| Compound | Space group | Case | Theory | Remark | Calculated minimum direct band gap [eV] | observed |
|---|---|---|---|---|---|---|
| fluorite SiO2 | - | - | PW91 | - | 2.116 | SiO2 (P42/mnm): optical gap = 8.75 eV (single crystal, 290 K, optical absorption threshold) |
| ordered Mg0.2Hg0.8S | I-4 | +1.5% uniaxial strain along [110] | PBEsol | - | 0.156 | - |
| AgF2H | R-3m | - | HSE06 | - | 3.713 | - |
| cubic TiCaO3 | Pm-3m | - | GW (G₀W₀@PBE) | - | 3.839 | TiCaO3 (orthorhombic perovskite, Pnma): smallest direct gap = 3.5 eV (Gamma-Gamma, approximate) |
| Zn6SSe3Te2 | P3m1 | at 4.5 GPa | HSE06@PBE | - | 1.307 | - |
| Ga2YN3 | Immm | - | r2SCAN | - | 1.407 | - |
| GeSi2N4 | P21/m | at 10 GPa | HSE06@PBE | - | 5.803 | - |
| In5P3As2 | I-4m2 | - | HSE06 | - | 1.005 | In5P3As2 (alloy, F-43m): band gap = 0.93 eV (film, 4 K, photoluminescence) |
| β-Li3Sb | - | - | SCAN | - | 2.951 | Li3Sb (Fm-3m): smallest direct gap = 3.1 eV (film, optical) |
| TiPbBa2O6 | Fm-3m | - | r2SCAN+rVV10 | - | 2.095 | - |
| hexagonal BiNa3 | P63/mmc | - | HSE06 | - | 0.256 | BiNa3 (monolayer (single triple layer), (001) oriented, P63/mmc): band gap = 0.44 eV (monolayer, film, 5 K, scanning tunnelling spectroscopy) |
| GaAl5N6 | P4/mmm | on the lattice of Al5InN6 | HSE06@PBE | - | 3.742 | - |
| WMoS2Se2 | P-6m2 | - | LDA (VWN) | - | 1.171 | WMoS2Se2 (alloy, P63/mmc): optical gap = 1.74 eV (nanostructure, UV-Vis absorbance) |
| ZrCoBi | F-43m | +4.5% biaxial strain in the (110) plane | PBE | - | 1.129 | - |
| ordered WS0.5Se1.5 | P3m1 | +0.75% biaxial strain in the (0001) plane | GFN1-xTB (tight binding) | - | 1.556 | - |
| Hf2YKSe6 | Amm2 | - | PBE | - | 0.931 | - |
| ordered MgSe0.5Te0.5 | R3m | - | r2SCAN | - | 2.383 | - |
| α-Mg3Sb2 | - | - | GLLB-SC | - | 2.017 | - |
| Zr2CaPbO6 | I-42m | - | WC | - | 3.252 | - |
| gamma-Sn3N4 | - | at 12 GPa | HSE06@PBE | - | 2.156 | Sn3N4 (γ, spinel, Fd-3m) at ambient pressure: band gap = 1.6 eV (direct, approximate) |
| AlGaInP3 | Cm | at 1 GPa | r2SCAN | - | 2.035 | - |
| MoWSe2Te2 | P3m1 | - | PBEsol | - | 0.684 | - |
| Ca4PBiO | I4mm | - | HSE06@PBE | - | 2.084 | - |
| tetragonal TiPbO3 | - | +1.2% uniaxial strain along [100] | HSEsol | - | 3.792 | - |
| GaRbH4 | I-4m2 | - | r2SCAN+rVV10 | - | 4.308 | - |
| Pt5S7Se3 | P3m1 | - | WC | doubtful: the gap is so narrow that the bands may be crossed or inverted | 0.618 | - |
| Pb2BiLiO6 | P4/mmm | on the lattice of LiBiHf2O6 | HSE06 | - | 2.348 | - |
| GeSc2Te4 | - | 2D slab | HSE06 | - | 1.666 | - |
| Mg4TeO7 | F-43m | - | HSE06@PBE | - | 2.446 | - |
| LiKHI | P4mm | +3% biaxial strain in the (100) plane, other dimensions held | HSE06@PBE | - | 4.577 | - |
| anatase TiO2 | - | at 12 GPa | GFN1-xTB (tight binding) | - | 1.647 | TiO2 (anatase, I41/amd) at ambient pressure: smallest direct gap = 3.98 eV (experiment quoted from earlier work) |
| Zr2LaNaO6 | P4/mmm | at 12 GPa | LDA | - | 3.279 | - |